Simulation summary

hybrid DFT (HSE06) predicts that AgTcO4 (I41/amd) has a calculated energy gap of 3.13 eV.

hybrid DFT (HSE06) predicts that TiMoRu2As2 (R3m, #160) has a calculated energy gap of 0.72 eV.

DD-RSH-CAM with spin-orbit coupling gives Cs2CaH4 (I4/mmm, #139) a calculated energy gap of 5.57 eV.

DFT (r2SCAN) gives Ti2ZnAl5 (I4/mmm, #139) a calculated energy gap of 0.00 eV.

DFT (r2SCAN) predicts that Be4PN2 (Fd-3m, #227) has a calculated energy gap of 0.00 eV.

hybrid DFT (HSE06) gives CdZnP2S6 (C2, #5) a calculated energy gap of 3.08 eV.

r²SCAN+rVV10 predicts that CsSb(SO4)2 (P1, #1) has a calculated energy gap of 4.44 eV.

hybrid DFT (HSE06) gives As8O11 (P1) a calculated energy gap of 3.58 eV.

DD-r²SCANH gives Ca2TiO4 (Pnma, #62) a calculated energy gap of 7.35 eV.

hybrid DFT (HSE06) predicts that NaLi2Sb (R3m, #160) has a calculated energy gap of 1.19 eV.

hybrid DFT (HSE06) gives K2MoO4 (C2/m, #12) a calculated energy gap of 5.88 eV.

hybrid DFT (HSE06) gives MgWN2 (P6_3/mmc, #194) a calculated energy gap of 1.59 eV.

DFT (PBEsol) gives Zr2Re12P7 (P-6) a calculated energy gap of 0.00 eV.

hybrid DFT (HSE06) gives Rb2PtS (Cmcm) a calculated energy gap of 1.81 eV.

DFT (PBEsol) predicts that PbPtSe (P3121) has a calculated energy gap of 0.00 eV.

hybrid DFT (HSE06) gives TeO2 (Fdd2, #43) a calculated energy gap of 4.40 eV. Measurements on TeO2 (P43212) find a band gap of 3.69 eV (powder, 295 K, diffuse reflectance).